compound & space group & case & experimental value & method & remark & result \\
\hline
LiZnCl3 & C2/m, #12 & free-standing 2D crystal, 2 layers thick & - & rVV10 & - & electron affinity (EA) 3.74 eV \\
La3Bi2S & P-3m1, #164 & substitutional phosphorus impurity at the sulfur site, substituted fraction x = 1/4 & - & HSE06 & - & density of states within about 0.4 eV of the Fermi energy 0.267 states/eV per atom \\
Pd7SnP2Te2 & I4/mmm, #139 & substitutional arsenic impurity at the tellurium site, substituted fraction x = 1/4 & - & PBEsol & - & substitution energy 0.60 eV \\
LaTiAlGe2 & I-4m2, #119 & (100)-oriented surface, 10.2 Å thick film & - & mBEEF & - & density of states within about 0.2 eV of the Fermi energy 0.751 states/eV per atom \\
H6SeSBr2 & R3m, #160 & - & - & PBEsol+D3 & doubtful: it relaxed to a cell whose proportions differ from the given one's by over 8% & mean atomic volume 14.2 Å³ per atom \\
Mg3ZnAl & C2/m, #12 & (100)-oriented surface, 10.4 Å thick film & - & LDA & - & density of states within about 0.2 eV of the Fermi energy 0.314 states/eV per atom \\
HgZn2S2Se & R3m, #160 & (11-20)-oriented surface, 9.8 Å thick film & - & HSE06 & - & calculated band gap 2.08 eV \\
GdVO4 & I4_1/amd, #141 & substitutional strontium impurity at the gadolinium site, substituted fraction x = 1/6 & - & PBEsol & - & substitution energy 4.24 eV \\
SrPdP & P-6m2, #187 & (11-20)-oriented surface, 6.1 Å thick film & - & BLYP & - & density of states within about 0.2 eV of the Fermi energy 0.993 states/eV per atom \\
CaAg4P2 & Cmmm, #65 & - & - & MACE-MPA-0 (machine-learned potential) & - & formation energy -0.31 eV atom⁻¹ \\
half-Heusler ZrRuSb & - & (110)-oriented surface, 11.1 Å thick film & - & PBEsol & - & density of states within about 0.2 eV of the Fermi energy 0.998 states/eV per atom \\
Sn3S4Se2 & - & substitutional arsenic impurity at the selenium site in a sheet, 25% As substitution & - & PBEsol & doubtful & electron work function 6.07 eV \\
ω-Ta & P6/mmm, #191 & - & Ta (P-421m): volume 18.44 Å³/atom (295 K, diffraction) & PET-OMat-S (machine-learned potential) & - & mean atomic volume 18.7 Å³ per atom \\
Cs2CoSiO4 & Cmc21 & Al substituting for Si, 1 in 4 & - & HSE06 & doubtful & calculated widest gap in the density of states around E_F 1.545 eV; calculated E_LUMO − E_HOMO 0.764 eV \\
Ru9Zn7Sb8 & Fm-3m, #225 & substitutional tin impurity at the antimony site (4-fold site), substituted fraction x = 1/8 & - & HISS & - & density of states within about 0.4 eV of the Fermi energy 0.428 states/eV per atom \\
Sn2BiSb3Te8 & Cm, #8 & neutral tellurium-site vacancy (site 5 of 8), 42-atom cell, μ_i = μ_i(pure element) & - & SevenNet-l3i5 (machine-learned potential) & doubtful: it includes the strain energy of another functional's geometry & defect formation energy 1.14 eV \\
ordered Sr0.2Ca0.8O & C2/m, #12 & (010)-oriented surface, 6.8 Å thick film & - & HISS & - & ionization potential 4.86 eV \\
MnPbTeO6 & P312 & F substituting for O, 2.78% F & - & PBEsol+DMFT & not the ground state & largest persistent d-electron local moment in the paramagnet 3.906 μB; largest instantaneous d-shell magnetic moment 3.994 μB \\
Pt6BSi17P12 & P1 & - & - & HSE06 & - & calculated widest gap in the density of states around E_F 0.891 eV; calculated E_LUMO − E_HOMO 0.000 eV \\
La6AuGa & C2/m, #12 & substitutional indium impurity at the gallium site, substituted fraction x = 1/4 & - & AM05 & doubtful: the cells may differ in a second way, such as a distortion that only some of them made, so their differences needn't come from the stated change & density of states within about 0.4 eV of the Fermi energy 1.261 states/eV per atom \\
BaAu11Zn & C2/m, #12 & - & - & AM05 & doubtful: it includes the strain energy of another functional's geometry & formation energy -0.21 eV atom⁻¹ \\
La3AgAl3Ge2 & P-62m & - & - & HSE03 & - & calculated band gap 0.00 eV \\
PtPd & P-6m2, #187 & neutral palladium-site vacancy, 36-atom supercell & - & optPBE-vdW & - & density of states within about 0.4 eV of the Fermi energy 1.679 states/eV per atom \\
MgY5Sc4 & P4/mmm & (101) surface, 10.2 Å film & - & HSEsol & doubtful: it includes the strain energy of another functional's geometry & surface energy γ 1.13 J m-2 \\